DFT results

CaHg2 (space group I4/mmm)
functional: r2SCAN meta-GGA
energy of formation: -0.50 eV/atom
expt.: CaHg2 (phase not stated): formation enthalpy = -169 kJ/mol, or -0.584 eV/atom (298 K, Knudsen effusion mass spectrometry)

Li2O7SrTa2 (space group I4/mmm)
functional: r2SCAN+rVV10
net moment: 0.00 μB/atom

AgAsCa (space group Pnma)
functional: GGA-PBE
volume: 21.9 Å³/atom
expt.: AgAsCa (P-62m): volume = 21.32 Å³/atom (diffraction)

Ag2BaO4 (space group Cmmm)
functional: r2SCAN+rVV10
calculated band gap: 1.02 eV

BaO6OsScSr (space group F-43m)
functional: r2SCANh
net moment: 0.00 μB/atom

Ni5Be3Bi2 (space group P4/nmm)
functional: r2SCAN+rVV10
net moment: 0.00 μB/atom

CsEuO3Zn (space group Cmcm)
functional: r2SCAN meta-GGA
density: 5.87 g/cm³
energy above competing phases: 17 meV/atom
cohesive energy: 4.31 eV/atom

Fe3Zn (space group Pm-3n)
functional: GGA-PBE
density: 7.92 g/cm³
energy above competing phases: 118 meV/atom
cohesive energy: 3.85 eV/atom
states at Fermi level: 0.89 per eV per atom